{"compound": "ordered Mg₀.₅Zn₀.₅S₀.₇₅Te₀.₂₅", "space_group": "R3m", "method": "PBEsol", "remark": "without LO-TO splitting", "highest optical phonon frequency at Γ [1/cm]": 390}
{"compound": "ordered Ti₃Te₀.₅Se₁.₅", "space_group": "Amm2", "method": "r2SCAN+rVV10", "V/N [Å^3/atom]": 20}
{"compound": "strontium lead oxide (Sr₂PbO₄)", "space_group": "I4/mmm", "method": "mBJ", "remark": "doubtful", "hole conductivity effective mass (directional harmonic mean) [m0]": 1.110}
{"compound": "CrAg8", "space_group": "I4/mmm", "method": "r²SCAN", "min. optical phonon freq. at Γ (imag. as negative) [1/cm]": 89.99}
{"compound": "potassium thallium fluoride (K₃TlF₄)", "space_group": "Pm-3m", "method": "r²SCAN", "ε_∞ (isotropic average)": 2.475, "mean long-wavelength refractive index": 1.573, "signed birefringence (n_ε − n_ω)": 0.000}
{"compound": "TiNbNi₂Zn₂ intermetallic", "space_group": "P-3m1", "method": "PET-OMAD-S (machine-learned potential)", "min. optical phonon freq. at Γ (imag. as negative) [1/cm]": 92.31}
{"compound": "GaInB₂N₃Sb", "space_group": "Cm", "method": "PBEsol", "density of electronic states g(E) within roughly 0.2 eV on either side of the Fermi level [states/eV per atom]": 0.162}
{"compound": "RbPSe3", "space_group": "Immm", "method": "r2SCANh+SOC", "calculated energy band gap [eV]": 1.8}
{"compound": "Lu₂Si₂Se₇", "space_group": "C2/m", "method": "WC", "electron band mass [m0]": 0.28}
{"compound": "ordered HgIn₀.₅Al₀.₅I₂", "space_group": "P1", "system": "biaxially strained by +2.25% in the (001) plane, cell otherwise fixed", "method": "HSE06", "calculated energy band gap [eV]": 2.7}
{"compound": "ordered GeS₀.₅Se₁.₅", "space_group": "C2", "method": "PBEsol", "calculated E_g (direct) [eV]": 1.812}
{"compound": "pyrite-type CoPS", "method": "r2SCAN+rVV10", "enthalpy of formation [eV atom⁻¹]": -0.7}
{"compound": "rubidium potassium gallium fluoride (RbKGaF₅)", "space_group": "Pmmm", "method": "r²SCAN", "lattice constant a [Å]": 3.880, "lattice constant b [Å]": 5.894, "c-axis lattice parameter [Å]": 6.211, "theoretical density [g/cm³]": 3.381, "average nearest-neighbor distance [Å]": 2.135}
{"compound": "YCoGa₂ intermetallic", "space_group": "Cmcm", "method": "MACE-MPA-0 (machine-learned potential)", "enthalpy of formation [eV atom⁻¹]": -0.6}
{"compound": "K5AuSb2", "space_group": "R-3m", "method": "PBEsol", "V/N [Å^3/atom]": 36}
{"compound": "TiSi3C4", "space_group": "P-4m2", "system": "at 16 GPa", "method": "r²SCAN", "remark": "doubtful: two programs disagree under PBEsol", "κ_l,avg (300 K) [W/m-K]": 143.1, "basal-plane (⊥ c) lattice thermal conductivity at room temperature [W/m-K]": 184.8, "κ_l,avg (300 K, no isotope scattering) [W/m-K]": 163.1}
{"compound": "PtCd5", "space_group": "P-62m", "method": "r²SCAN", "phonon-limited in-plane resistivity ρ_ab at room temperature [μΩ-cm]": 9.337, "phonon-limited resistivity along the c axis at room temperature [μΩ-cm]": 7.887, "electron-phonon coupling parameter": 0.391, "average distance an electron travels between collisions at room temperature [nm]": 12.92}
{"compound": "BaCa₂Bi₂ intermetallic", "space_group": "P-3m1", "method": "PBEsol+D3(BJ)", "elastic stiffness coefficient c33 [GPa]": 35.41, "elastic stiffness coefficient c44 [GPa]": 25.99, "highest Gamma-point phonon wavenumber of the calculated cell [1/cm]": 180.5, "Poisson's ratio (Hill)": 0.280, "aggregate compressional wave velocity V_P [km s⁻¹]": 3.105, "transverse acoustic velocity v_T in polycrystalline form [km s⁻¹]": 1.716}
{"compound": "Cu2InGaTe4", "space_group": "I-42m", "expt.": "Cu2InGaTe4 (alloy, I-42d): band gap 1.27 eV (film, optical absorption)", "method": "WC", "calculated energy band gap [eV]": 0.0}
{"compound": "NiK₄Sb₂S₈", "space_group": "P-1", "method": "HISS+SOC", "calculated E_g (direct) [eV]": 3.507, "hole conductivity effective mass (directional harmonic mean) [m0]": 2.188}
{"compound": "AlGa₂N₂As", "space_group": "P3m1", "method": "r2SCAN+SOC", "density of electronic states g(E) within roughly 0.4 eV on either side of the Fermi level [states/eV per atom]": 0.096}
{"compound": "CaBaPBr", "space_group": "R-3m", "method": "r²SCAN", "min. optical phonon freq. at Γ (imag. as negative) [1/cm]": 43.38, "κ_l,avg (300 K) [W/m-K]": 1.089, "basal-plane (⊥ c) lattice thermal conductivity at room temperature [W/m-K]": 1.275, "lattice contribution to the c-axis thermal conductivity at room temperature [W/m-K]": 0.719, "κ_l,avg (300 K, no isotope scattering) [W/m-K]": 1.094}
{"compound": "BaCd2AgGe", "space_group": "I4mm", "method": "r²SCAN", "theoretical density [g/cm³]": 7.096, "average nearest-neighbor distance [Å]": 2.890, "lattice constant a [Å]": 4.628, "c-axis lattice parameter [Å]": 11.86, "mean distance between the cadmium site and the 4 closest atoms [Å]": 2.835}
{"compound": "ordered In₁.₅Ga₀.₅STe₂", "space_group": "P1", "method": "LDA", "remark": "doubtful: it includes the strain energy of another functional's geometry", "enthalpy of formation [eV atom⁻¹]": -0.3}
{"compound": "RbHS", "space_group": "Cmcm", "system": "(001) plane strained biaxially by -2%", "method": "r2SCAN+D3(BJ)", "total (electronic + ionic) dielectric constant": 5}
{"compound": "magnesium nitride (Mg₃N₂)", "space_group": "P6₃/mmc", "system": "(0001) plane strained biaxially by +3%", "expt.": "unstrained Mg3N2 (anti-bixbyite, Ia-3): band gap 2.8 eV", "method": "PBEsol+D3(BJ)", "calculated energy band gap [eV]": 1.2}
{"compound": "D022 Pd₃Ta", "system": "(001) plane strained biaxially by +3%", "method": "HSE06", "remark": "without LO-TO splitting", "highest optical phonon frequency at Γ [1/cm]": 199}
{"compound": "Pt₂Pd₂Co₃Ni intermetallic", "space_group": "C2/m", "method": "r²SCAN", "average distance d_avg from Ni to the 12 nearest atoms [Å]": 2.659, "average distance d_avg from Co to the 12 nearest atoms [Å]": 2.659}
{"compound": "Ta₄CP₂N", "space_group": "P-3m1", "method": "r²SCAN", "enthalpy of formation [eV atom⁻¹]": -0.8}
{"compound": "MoTaS2Se2", "space_group": "P-6m2", "method": "rVV10", "enthalpy of formation [eV atom⁻¹]": -0.9}
{"compound": "lithium palladium hydride (Li₂PdH₄)", "space_group": "I4/mmm", "method": "RPA@r2SCAN", "enthalpy of formation [eV atom⁻¹]": -0.3}
{"compound": "WTaSe₂Te₂", "space_group": "P3m1", "system": "biaxially strained by +1% in the (0001) plane, cell otherwise fixed", "method": "HSE06", "calculated energy band gap [eV]": 0.0}